{"compound": "cadmium iodide", "system": "sheet", "method": "BLYP+D3(BJ)", "ionisation energy [eV]": 6.09}
{"compound": "Mg3NiC4(010) slab", "space_group": "Immm", "system": "4.3 Å thin film", "method": "r2SCAN", "ionisation energy [eV]": 4.00}
{"compound": "GeH", "system": "neutral Ge vacancy in a sheet, 36-atom cell", "method": "PBEsol", "ionisation energy [eV]": 4.92}
{"compound": "In5P3As2(11-20) slab", "space_group": "R3m", "system": "8.6 Å thin film", "method": "PBE", "ionisation energy [eV]": 5.09}
{"compound": "Ga2AlAs3(11-20) slab", "space_group": "P3m1", "system": "10.2 Å thin film", "method": "PBE", "ionisation energy [eV]": 5.07}
{"compound": "Ge3Si(11-20) slab", "space_group": "P3m1", "system": "12.0 Å layer with hydrogen surface passivation", "method": "r2SCAN", "ionisation energy [eV]": 4.59}
{"compound": "chalcopyrite copper indium diselenide(110) slab", "system": "6.1 Å thin film", "observed": "CuInSe2 (I-42d): ionisation energy = 5.65 eV (single crystal, (011) face, photoelectron spectroscopy)", "method": "PBE+D3(BJ)", "ionisation energy [eV]": 5.10}
{"compound": "GaNO4(100) slab", "space_group": "I-4", "system": "6.8 Å thin film", "method": "PBEsol", "ionisation energy [eV]": 7.13}
{"compound": "GaAlN2", "space_group": "R3m", "system": "(11-20) surface, 9.5 Å film", "method": "rSCAN", "ionisation energy [eV]": 5.97}
{"compound": "BiSb3S6", "system": "sheet", "method": "PBE", "remark": "doubtful", "ionisation energy [eV]": 5.65}
{"compound": "HZO(110) slab", "space_group": "I41/a", "system": "7.1 Å thin film", "method": "PBE", "ionisation energy [eV]": 5.64}
{"compound": "Ca2NH", "space_group": "P-3m1", "system": "(10-10) surface, 15.0 Å film", "method": "HSE06@PBE", "ionisation energy [eV]": 2.68}
{"compound": "rock-salt KCl", "space_group": "Fm-3m", "system": "(001) surface, 15.6 Å film", "observed": "KCl (Fm-3m): ionisation energy = 8.72 eV (photoelectric threshold)", "method": "HSE06", "ionisation energy [eV]": 7.21}
{"compound": "W2MoS6", "space_group": "Cm", "system": "sheet, thickness 1 layer", "method": "PBE", "ionisation energy [eV]": 5.77}
{"compound": "Mg3ZnO4", "space_group": "P4/mmm", "system": "(110) surface, 8.5 Å film", "method": "r2SCAN+D4", "ionisation energy [eV]": 4.92}
{"compound": "LiMgAs(100) slab", "space_group": "P4/nmm", "system": "7.9 Å thin film", "method": "rev-vdW-DF2", "ionisation energy [eV]": 3.70}